hybrid DFT (HSE06) gives TiWSi₂ (Pmn2₁, orthorhombic) (remark: doubtful: it includes the strain energy of another functional's geometry) a formation energy of -0.41 eV per atom. DFT (r2SCAN) gives Zn₂BiSbO₆ (R3̄, rhombohedral) a lattice constant a of 5.324 Å, a lattice constant c of 16.03 Å, a density of 7.056 g/cm³ and a mean distance to the nearest neighbour of 2.016 Å. hybrid DFT (HSE06) gives Cd₂OS (P3m1, trigonal) (P = 1 GPa) a lowest optical phonon at the zone centre (negative if imaginary) of 46.01 cm⁻¹. BEEF-vdW predicts that alpha-ThSi2-type LaSi2 (I41/amd) has a lowest optical phonon at the zone centre (negative if imaginary) of 116.3 cm⁻¹. hybrid DFT (HSE06) gives LaAuZn₂Ga (I4̄m2, tetragonal) a density of states within about 0.2 eV of the Fermi level of 0.586 states/eV per atom. DFT (PBEsol) predicts that ScInN2 (Pmma) has a hole mass (harmonic mean over directions) of 0.740 m_e, a shear modulus (Hill average) of 58.70 GPa, a Young's modulus (Hill average) of 156.6 GPa, a Poisson's ratio (Hill average) of 0.334 and a longitudinal speed of sound in a polycrystal of 6.486 km/s. hybrid DFT (HSE06) predicts that Ag₂ZnGa (Cmmm, orthorhombic) (remark: doubtful: it relaxed to a cell whose proportions differ from the given one's by over 8%) has a volume of 16.7 Å³ per atom. MACE-MPA-0 (machine-learned potential) gives HgAlSBr (Cm, monoclinic) (remark: doubtful: it relaxed to a cell whose proportions differ from the given one's by over 8%; without LO-TO splitting) a highest zone-center phonon of 484 cm⁻¹. r2SCAN+D3(BJ) gives spinel Si₃N₄ (+1.8% shear, axes [001] and [110]) a static dielectric constant of 11.9. When unstrained Si3N4 (amorphous) is measured, the static permittivity is 7.5. DFT (PBEsol) gives Sr₂CdO₃ (Imm2, orthorhombic) (+2.4% biaxial (001) strain at constant perpendicular cell length) (remark: doubtful: the cells may differ in a second way, such as a distortion that only some of them made, so their differences needn't come from the stated change) a shortest distance from Cd to its first shell of neighbours of 2.388 Å and a longest distance from Cd to its first shell of neighbours of 2.713 Å. DFT (PBEsol) predicts that TiTaNbRu₃ (P3m1, trigonal) has a formation energy of -0.40 eV per atom. hybrid DFT (HSE06) gives anatase TiO₂ (I4₁/amd, tetragonal) a calculated band gap of 3.70 eV. Experiment gives it a band gap of 3.4 eV. DFT (r2SCAN) predicts that MnCo (Pmma, orthorhombic) (P = 4 GPa) has a longest distance from Mn to its first shell of neighbours of 2.451 Å and a change in volume of -1.253 %. DFT (r2SCAN) predicts that V5Ni (P2/m) (+1% biaxial strain in the (001) plane) has a volume of 12.8 Å³ per atom. DFT (PBEsol) predicts that La₂Ag₅PtAl₄ (Cmmm, orthorhombic) has a longitudinal speed of sound in a polycrystal of 4.330 km/s, a transverse speed of sound in a polycrystal of 2.196 km/s and an elastic Debye temperature of 272.5 K. MACE-MPA-0 (machine-learned potential) predicts that CoAlSi (P21/m) has a bulk modulus of 159 GPa.